First-principles data

1. HfSTe [P3m1]: PBE+D3(BJ) atomic volume 25.2 A^3/atom
2. γ-TiCu: SevenNet-0 (machine-learned potential) atomic volume 14.4 A^3/atom; vs experimental value: volume 14.22 Å³/atom (diffraction)
3. TiNb2MnP2 [Pmn21]: PBEsol atomic volume 13.8 A^3/atom
4. Sn2GeSi [C2/m]: PET-OMAD-S (machine-learned potential) atomic volume 27.6 A^3/atom
5. L12 Fe3Ni: PET-OMat-S (machine-learned potential) atomic volume 11.6 A^3/atom
6. NaH (sodium hydride) [Fm-3m]: r2SCAN atomic volume 13.8 A^3/atom; vs experimental value: volume 14.53 Å³/atom (diffraction)
7. Al2GaAs3 [Imm2]: MACE-MPA-0 (machine-learned potential) atomic volume 23.5 A^3/atom
8. HfZr5Si2O16 [I-4m2]: r2SCAN atomic volume 10.6 A^3/atom
9. Ca2AgGa [Amm2]: PET-OMat-S (machine-learned potential) (remark: doubtful: it relaxed to a cell whose proportions differ from the given one's by over 8%) atomic volume 26.6 A^3/atom
10. beta-zirconium monosilicide [Cmcm]: PBEsol atomic volume 17.2 A^3/atom; vs experimental value: volume 17.49 Å³/atom (diffraction)
11. CoCuAl [F-43m]: EAM (force field) atomic volume 15.3 A^3/atom
12. H2Zn4AsPO10 [P1]: PBEsol atomic volume 11.2 A^3/atom
13. WSnS4 [Imma]: r2SCAN atomic volume 22.9 A^3/atom
14. VTaC2 [R-3m]: LDA atomic volume 9.8 A^3/atom
15. Cd2HgSTe2 [Imm2]: PET-OMat-S+D3(BJ) (machine-learned potential) atomic volume 31.5 A^3/atom
16. HfMoAs4 [Cm]: PBEsol atomic volume 17.9 A^3/atom
17. MnFe2 [Cmmm]: PET-OMat-S (machine-learned potential) atomic volume 11.2 A^3/atom
18. AlCu [P4/mmm]: PET-OMat-S (machine-learned potential) atomic volume 13.3 A^3/atom; vs experimental value: AlCu (C2/m): volume 14.03 Å³/atom (diffraction)
19. In4GaSb5 [I-4m2]: PBE atomic volume 35.2 A^3/atom
20. PdCo3Ni3AgIn4 [Pm]: PBE atomic volume 17.1 A^3/atom
21. alpha-HGaO2 [Pnma]: MACE-MPA-0 (machine-learned potential) atomic volume 8.5 A^3/atom; vs experimental value: volume 8.22 Å³/atom (293 K, diffraction)
22. AlSb (aluminum antimonide) [F-43m]: PET-OMat-S+D3(BJ) (machine-learned potential) atomic volume 29.1 A^3/atom; vs experimental value: volume 28.86 Å³/atom (diffraction)
23. rhombohedral lanthanum ferrite [R-3c]: r2SCAN (remark: doubtful) atomic volume 12.2 A^3/atom; vs experimental value: LaFeO3 (Pnma): volume 12.11 Å³/atom (diffraction)
24. NaScSTe [R3m]: LDA atomic volume 22.8 A^3/atom
25. InGaSeTe [P3m1]: PBE+D3(BJ) atomic volume 29.4 A^3/atom
26. TiNbO4 [I-4m2]: PET-OMat-S (machine-learned potential) atomic volume 12.9 A^3/atom
27. PdSe [P63/mmc]: PBEsol atomic volume 17.9 A^3/atom; vs experimental value: PdSe (P42/mbc): volume 19.50 Å³/atom (153 K, diffraction)
28. Tl2CdSnTe4 [I-42m]: PBE atomic volume 34.5 A^3/atom; vs experimental value: volume 32.02 Å³/atom (175 K, diffraction)
29. K6Au2Si5Ge3 [Pm]: r2SCAN atomic volume 29.7 A^3/atom
30. TiVSi4 [F222]: PBEsol atomic volume 13.1 A^3/atom
31. MoWO5 [Pm]: PBEsol atomic volume 13.1 A^3/atom
32. Co6PdPtSi8 [R3]: MACE-MPA-0 (machine-learned potential) atomic volume 11.6 A^3/atom